Computed values

As measured, Ti (P63/mmc) has a plasma energy of 2.52 eV (Drude fit by eye to infrared optical constants). revPBE predicts that alpha-Ti has an orientationally averaged unscreened plasma frequency of 3.942 eV, a ħω_p,ab of 3.906 eV, an unscreened plasma frequency along c of 4.014 eV, a product of resistivity and electron mean free path, averaged over directions of 11.45 10⁻¹⁶ Ω m², a bulk resistivity × MFP, basal plane of 12.44 10⁻¹⁶ Ω m² and a c-axis resistivity–mean free path product of 9.875 10⁻¹⁶ Ω m². Experiment gives Pd (Fm-3m) a plasma energy of 6.5 eV (crystalline, Drude range up to 0.16 eV, damping 0.16 eV, optical). PBEsol predicts that fcc Pd has an orientationally averaged unscreened plasma frequency of 7.482 eV and a product of resistivity and electron mean free path, averaged over directions of 4.038 10⁻¹⁶ Ω m². LDA predicts that L10 PdPt (P4/mmm) (1 + 1 superlattice) has an orientationally averaged unscreened plasma frequency of 7.896 eV, a ħω_p,ab of 8.023 eV, an unscreened plasma frequency along c of 7.634 eV, a product of resistivity and electron mean free path, averaged over directions of 4.104 10⁻¹⁶ Ω m², a bulk resistivity × MFP, basal plane of 4.029 10⁻¹⁶ Ω m² and a c-axis resistivity–mean free path product of 4.264 10⁻¹⁶ Ω m².